First-principles data

Crystal & Space group & Case & experimental value & Theory & Result \\
\hline
LiBiMgO4 & P4122 & neutral O vacancy & - & r2SCAN+rVV10 & net moment change per monovacancy (ΔM$_{vac}$) 0.00 μ_B \\
CuAu$_3$Al$_2$ & Pmc2$_1$, No. 26 & - & - & r2SCAN & average volume per atom 15.4 Å3/atom \\
Ir10Au16Be14Zn4Al & I4/m & - & - & r2SCAN & net magnetization 0.00 μB per atom \\
RbBa$_7$Lu$_4$Bi$_4$O$_{24}$ & P-43m, No. 215 & - & - & r2SCAN & density 7.95 g/cm^3; E$_{hull}$ (compound itself excluded from the hull) 20 meV per atom; atomisation energy per atom 5.30 eV atom⁻¹; DOS at the Fermi level 0.49 per eV per atom \\
(COS)(CO$_2$)$_7$ & P2$_1$, No. 4 & N substituting for O & - & the study of a defect (r2SCAN+rVV10, against HSE06's band edges) & defect formation energy for a midgap Fermi level, minimized over the allowed atomic chemical potentials 3.06 eV \\
copper iron sulfide (CuFeS$_2$) & Pmc2$_1$, No. 26 & - & CuFeS2 (chalcopyrite, I-42d): band gap = 0.53 eV (298 K) & HSE06 & theoretical band gap E$_g$ 1.48 eV \\
ZrW2 & Fd-3m & - & density = 14.31 g/cm³ (Cu2Mg type) & r2SCAN & density 13.72 g/cm^3; atomisation energy per atom 7.34 eV atom⁻¹; DOS at the Fermi level 0.388 per eV per atom \\
La2Hf & I4/mmm & - & - & r2SCAN+rVV10 & density 8.29 g/cm^3; E$_{hull}$ (compound itself excluded from the hull) 199 meV per atom; atomisation energy per atom 4.85 eV atom⁻¹; DOS at the Fermi level 1.20 per eV per atom \\
MgInAlO$_4$ & P4$_1$22, No. 91 & - & - & r2SCAN & net magnetization 0.00 μB per atom \\
MgCoGa$_4$ & Pmma, No. 51 & - & - & r2SCAN+rVV10 & shear elastic modulus 48 GPa; elastic modulus 124 GPa \\
BaSr$_8$CaSi$_4$Se$_8$ & P2$_1$/m, No. 11 & - & - & r2SCAN & shear elastic modulus 25 GPa; elastic modulus 63 GPa \\
silicon disulfide (SiS$_2$) & P-31c, No. 163 & - & SiS2 (I-42d): volume = 21.34 Å³/atom (diffraction) & r2SCAN+D4 & average volume per atom 19.1 Å3/atom \\
TiV$_4$WAg$_2$(001) surface & P4/nmm, No. 129 & slab: large & - & learned potential, on a structure that it relaxed and DFT didn't & MLIP adsorption energy of O (MLIP-relaxed structure, no DFT relaxation) 0.35 eV \\
CsMo30Sb12P24 & Pm & - & - & r2SCAN+rVV10 & average volume per atom 19.1 Å3/atom \\
NpB$_6$O$_{12}$ & R-3, No. 148 & - & - & r2SCAN & average volume per atom 11.3 Å3/atom \\
Ta$_6$Ir$_7$Ge$_2$As$_5$ & P1, No. 1 & - & - & r2SCAN & density 13.15 g/cm^3; E$_{hull}$ (compound itself excluded from the hull) 79 meV per atom; atomisation energy per atom 6.55 eV atom⁻¹ \\